First-principles data

WIr5Al4 (P4/mmm) was studied in DFT-HSE06, where its energy of formation equals -0.98 eV/atom.

Within DFT-r2SCAN, Sc2MnTeO8 (Cmmm) (spins antiparallel between neighbouring (110) planes) is found to have an onset of strong absorption (10 per μm) of 2.898 eV, a reflectance at 589 nm of 19.76 %, a refractive index at 589 nm of 2.589, an extinction coefficient at 589 nm of 0.156, a refractive index at 193 nm of 2.129 and an extinction coefficient at 193 nm of 1.141.

InBN2 (R3m) was studied in RPA@r²SCAN, where its energy of formation equals 0.11 eV/atom.

Within DFT-HSE06, CdHgZn2S4 (I-42m) is found to have a calculated smallest direct gap of 2.035 eV.

VWCN (P3m1) was studied in DFT (LDA), where its density of states within about 0.2 eV of the Fermi level equals 0.558 states/eV per atom.

alpha-silver gallium oxide was studied in DSH, where its calculated band gap equals 2.49 eV. In the lab, it shows an optical gap of 2.38 eV (optical onset).

Within AM05, ZrNi4Zn2Ge (P4/mmm) is found to have a calculated band gap of 0.00 eV.

Y5Ga3N8 (C222) was studied in PET-OMat-S (machine-learned potential), where its volume equals 13.2 Å³/atom.

Zr2TaS5Te (Cm) ((001)-plane biaxial strain: +1%) was studied in rVV10, where its density of states within about 0.2 eV of the Fermi level equals 0.462 states/eV per atom, its energy relative to the unstrained cell equals 1.856 meV/atom and its mean in-plane stress, positive in tension equals 1.221 GPa.

Within SCAN, AgMnF3 (Pm-3m) (in the unit cell of AgZnF3) is found to have a density of states within about 0.2 eV of the Fermi level of 0.180 states/eV per atom, a spin polarisation near the Fermi level of 73.06 % and a largest spin moment on one atom of 4.464 μB.

Mn2Rh3P (P-3m1) was studied in PET-OMat-S (machine-learned potential), where its shear modulus (Hill average) equals 24.09 GPa, its Young's modulus (Hill average) equals 68.92 GPa, its elastic constant C11 equals 216.1 GPa, its elastic constant C12 equals 167.3 GPa, its elastic constant C13 equals 115.7 GPa and its elastic constant C33 equals 258.9 GPa.

Ni2AgCu5 (Pmm2) (uniaxially strained by -3% along [100]) was studied in DFT-PBEsol, where its volume equals 11.6 Å³/atom.

La2OSeF2 (R-3m) (P = 12 GPa) was studied in DFT-HSE06, where its calculated smallest direct gap equals 4.290 eV.

Sb4SSe5 (C2/m) was studied in MS1, where its density of states within about 0.2 eV of the Fermi level equals 0.123 states/eV per atom.

Co4Pd5In (P4/mmm) was studied in DFT-HSE06 (remark: doubtful: the cell isn't fully relaxed), where its volume equals 14.6 Å³/atom.

Within DSH, Bi2InS4Cl (C2/m) is found to have a calculated smallest direct gap of 2.615 eV.

Within DFT-PBEsol, Zn4AlGaO7 (P6_3/mmc) is found to have an energy of formation of -1.83 eV/atom.

Within PET-OMAD-S (machine-learned potential), Ta5W2 (I4/mmm) (remark: without LO-TO splitting) is found to have a top optical phonon of 183 cm-1.

Within DFT-PBEsol, TaMnPd6 (P4/mmm) is found to have a lattice constant a of 3.888 Å, a lattice constant c of 7.765 Å, a density of 12.37 g/cm³, a mean distance to the nearest neighbour of 2.734 Å, a shortest distance from Mn to its first shell of neighbours of 2.749 Å and a longest distance from Mn to its first shell of neighbours of 2.766 Å.

TaSn2 (P6_222) was studied in PET-OMAD-S (machine-learned potential), where its volume equals 20.1 Å³/atom. In experiments on TaSn2 (Fddd), the volume is 22.04 Å³/atom (diffraction).

C10H8Cl2F2N2Pt (P-1) (P = 1 GPa) was studied in DFT (LDA) (remark: doubtful), where its hole mass (harmonic mean over directions) equals 6.957 m_e.

KHgBr3 (Pm-3m) was studied in PET-OMAD-S (machine-learned potential), where its longitudinal speed of sound in a polycrystal equals 2.805 km/s, its transverse speed of sound in a polycrystal equals 1.292 km/s and its elastic Debye temperature equals 134.9 K.

Pt5Se6Te4 (P-3m1) (+0.75% uniaxial strain along [1-100]) was studied in HSE06+D3(BJ), where its calculated band gap equals 0.00 eV.

ZnCdMnNbO6 (P1) (spins antiparallel between neighbouring (001) planes) was studied in r²SCAN+rVV10, where its largest spin moment on one atom equals 3.376 μB.